First-principles data

ordered Sr0.25Ca0.75Ge (Cm) by DFT (PBEsol) -> average DOS within approximately ±0.2 eV of the Fermi level 0.434 states/eV per atom
Th2N2Se (P-3m1), +1% uniaxial strain along [1-100] by DFT (PBEsol) -> average volume per atom 19.8 Å³/atom
MgZnCd2Te4 (Cm), biaxially strained by +1.5% in the (010) plane by DFT (PBEsol) -> frequency of the lowest Γ-point optical mode (negative values denote imaginary frequencies) 31.46 cm^-1
WVC2 (P31m), at the lattice parameters of WTiC2 by HSE06 hybrid DFT -> calculated electronic band gap 0.00 eV
SiSe2 (I-42d) by MS1 (remark: doubtful: it includes the strain energy of another functional's geometry) -> formation energy from the elements -0.41 eV/atom; vs lab value: SiSe2 (phase not stated): formation enthalpy = -177.6 kJ/mol (single crystal, 298.15 K, fluorine combustion calorimetry)
Nb3V3AlSn (R3) by DFT (PBEsol) -> average DOS within approximately ±0.2 eV of the Fermi level 1.494 states/eV per atom
Ni6SiAs (P4/mmm), at the lattice parameters of Ni6SiSb by optB86b-vdW (remark: doubtful: the average over energy may be far from the value at the Fermi level itself, and can even change the other way) -> average DOS within approximately ±0.2 eV of the Fermi level 0.701 states/eV per atom
D022 TaAl3, biaxially strained by +1% in the (001) plane by HSE06 hybrid DFT -> average DOS within approximately ±0.2 eV of the Fermi level 0.108 states/eV per atom, E_strained − E_unstrained 3.361 meV/atom, half-trace of the in-plane stress tensor (compression negative) 3.354 GPa
BaCuBSe3 (C2/m), pressurized to 6 GPa by DD-RSH-CAM -> calculated electronic band gap 1.62 eV
Tl3AsSe3 (R3m), at 1 GPa by HSE06 hybrid DFT -> calculated min. direct gap 1.119 eV; vs lab value: Tl3AsSe3 (R3m) at ambient pressure: band gap = 1.3 eV
KHg2GaTe4 (I-42m) by DFT-LDA (remark: doubtful: it includes the strain energy of another functional's geometry) -> formation energy from the elements -0.28 eV/atom
BaLaS2F (P4/nmm), -0.5% biaxial strain in the (100) plane by revPBE0 -> calculated min. direct gap 2.150 eV, E_strained − E_unstrained 0.407 meV/atom, half-trace of the in-plane stress tensor (compression negative) -0.490 GPa
BaPdSbO6 (P312) by DFT-LDA -> formation energy from the elements -1.72 eV/atom
MgBe2As2 (P-3m1) by HSE06 hybrid DFT (remark: doubtful: it includes the strain energy of another functional's geometry) -> formation energy from the elements -0.45 eV/atom
Ca4ScGa5O13 (I-4) by CAM-B3LYP -> calculated electronic band gap 7.94 eV
AuPd2 (Fm-3m) by rev-vdW-DF2 -> average volume per atom 19.1 Å³/atom
VAu4 (C2/m) by DFT (PBEsol) -> average DOS within approximately ±0.4 eV of the Fermi level 0.763 states/eV per atom, frequency of the highest optical mode at Γ in the computed cell 200.0 cm^-1, highest spin moment of any atom 2.022 Bohr magnetons; vs lab value: VAu4 (I4/m): ordered moment = 1 μB (for V, pulsed-field magnetization)
YAuO2 (R-3m) by r2SCAN meta-GGA -> mass density 7.999 g/cm3, mean distance to the closest neighbouring atom 2.085 Å, lattice constant a 3.556 Å, c-axis lattice parameter 18.08 Å, ⟨d⟩ from the Au site to its 2 NNs 2.020 Å
Ag2ZnIn (I-4m2) by MACE-MPA-0 (machine-learned potential) -> formation energy from the elements -0.01 eV/atom
Y2CuAl (Fm-3m) by WC -> average volume per atom 21.9 Å³/atom
Mo6ZnSi (Pm-3) by PET-MAD-S 1.6 (machine-learned potential) -> frequency of the lowest Γ-point optical mode (negative values denote imaginary frequencies) 136.8 cm^-1
rock-salt PbTe, +1.5% uniaxial deformation along [110] by DFT (PBEsol) -> frequency of the lowest Γ-point optical mode (negative values denote imaginary frequencies) 35.85 cm^-1
LiO8 (P-1) by rVV10 -> average volume per atom 10.3 Å³/atom
CdPtH6 (R-3), on the lattice of PdPtH6 by HSE06 hybrid DFT -> calculated min. direct gap 3.403 eV
Cu2CdSnSe3Te (Cm), biaxially strained by -0.5% in the (010) plane by HSE06 hybrid DFT -> calculated min. direct gap 0.697 eV, E_strained − E_unstrained 0.500 meV/atom, half-trace of the in-plane stress tensor (compression negative) -0.527 GPa
TaAlIr3 (Cmcm) by HSE06 hybrid DFT -> formation energy from the elements -0.73 eV/atom
PI3 (P-1) by r2SCAN+D3(BJ) -> mass density 3.900 g/cm3, mean distance to the closest neighbouring atom 2.473 Å, lattice constant a 6.664 Å, unit-cell edge length b 7.293 Å, c-axis lattice parameter 7.696 Å, ⟨d⟩ from the I site to its 3 NNs 3.343 Å; vs lab value: PI3 (hexagonal, P63): density = 4.18 g/cm³ (X-ray density)
In3P2Bi (I-4m2) by r2SCAN meta-GGA (remark: doubtful: differences from other cells or methods may come from unequal k-meshes, smearings or other settings) -> frequency of the lowest Γ-point optical mode (negative values denote imaginary frequencies) 33.40 cm^-1
Ta2NbIr (Fm-3m) by rMS-RPBEl -> formation energy from the elements -0.41 eV/atom
BeZn2CdS4 (P-42m) by GLLB-SC -> directional harmonic mean hole mass ⟨1/mh*⟩⁻¹ 0.485 m0
MgBe3S2Te2 (R3m) by DFT (PBEsol) (remark: without LO-TO splitting) -> maximum zone-center phonon frequency (no LO-TO splitting) 615 cm^-1
HfZr3O8 (I-42m) by DFT (PBEsol) -> transverse sound velocity vt of the polycrystalline aggregate 3.226 km/s, Debye temperature ΘD from the average sound velocity 483.8 K